Simulation summary

TaMoSe4, sheet by DFT-PBEsol → average distance from each atom to its closest neighbor 2.542 Å, thickness between the outermost atoms 3.338 Å, lattice parameter a 3.352 Å, lattice parameter b 5.814 Å, avg. NN distance at the Ta site (6 neighbors) 2.566 Å
AlAsIr2Pt2 (space group P4mm, no. 99) by DFT-PBEsol → E_form -0.2 eV per atom
Cs2F6Si (space group Fm-3m, no. 225), in the unit cell of Rb2SiF6 by HSE06@PBE → calculated direct gap Eg,dir 9.836 eV
In2SSeTe (space group R3m, no. 160) by PBE+D3(BJ) → density 6.101 g/cm3, average distance from each atom to its closest neighbor 2.716 Å, lattice parameter a 3.994 Å, c 27.68 Å
MnGe3Se3Te (space group P4/mmm) by DFT-PBEsol (remark: not the ground state) → E_form -0.2 eV per atom
2H-MoTe2 (space group P63/mmc, no. 194) by DFT (LDA) → mean atomic volume 25 Å^3/atom; vs experiment: volume = 24.96 Å³/atom (diffraction)
As3In5Sb2 (space group I-4m2, no. 119), under biaxial strain of -0.8% in the (001) plane by DFT-PBEsol → mean atomic volume 31 Å^3/atom
Ba2MnNiO6 (space group P4/mmm, no. 123), +0.5% axial strain in the [110] direction by DFT-PBE → lattice parameter a 3.938 Å, c 8.039 Å, density 6.450 g/cm3, average distance from each atom to its closest neighbor 2.112 Å, shortest O nearest-neighbour distance 1.904 Å, longest O–neighbour distance in the first coordination sphere 1.969 Å